Simulation summary

crystal & space group & system & functional & remark & result & experiment \\
\hline
Ag2TaNbO6 & R3 & +2% biaxial strain in the (0001) plane, other dimensions held & rev-vdW-DF2 & - & calculated band gap 2.12 eV & - \\
Na$_3$TaNb$_2$O$_9$ & Cm & - & HSE06@PBE & - & calculated smallest direct gap 4.375 eV & - \\
cubic perovskite strontium titanate & - & +0.5% uniaxial strain along [111] & SCAN & doubtful: it includes the strain energy of another functional's geometry & energy relative to the unstrained cell -1.349 meV/atom & - \\
ordered InP$_{0.375}$As$_{0.625}$ & Pm & Pm order with 46% unlike pairs & LAK & doubtful: it includes the strain energy of another functional's geometry & energy of formation -0.45 eV per atom & - \\
TiW3Al2C2 & P-3m1 & P-3m1 order with 17% unlike pairs & GGA-PBEsol & - & bulk modulus 207 GPa & - \\
spinel zinc thiochromite & Fd$\bar{3}$m & - & GGA-PBEsol & - & volume 17.2 Å³ per atom & volume 17.72 Å³/atom (diffraction) \\
GaInY$_2$N$_4$ & P4/mmm & - & PET-MAD-S 1.6 (machine-learned potential) & - & bulk modulus 163 GPa & - \\
AgInI$_2$ & - & 2D slab & GGA-PBE & doubtful: the k-points may have missed a band edge, or a crossing of bands & mean electron mass 0.60 electron masses & - \\
ordered W$_{0.25}$Mo$_{0.75}$N & P$\bar{3}$m1 & - & revPBE & doubtful: it includes the strain energy of another functional's geometry & energy of formation -0.37 eV per atom & - \\
La2S2Te & I4/mmm & at 4 GPa & GGA-PBEsol & - & volume 26.6 Å³ per atom & - \\
In$_2$GaP$_3$ & Cm & - & GGA-PBE & without LO-TO splitting & top optical phonon 340 cm⁻¹ & - \\
AlBN$_2$ & Pmmn & - & GW (G0W0@PBE) & - & calculated smallest direct gap 5.025 eV & - \\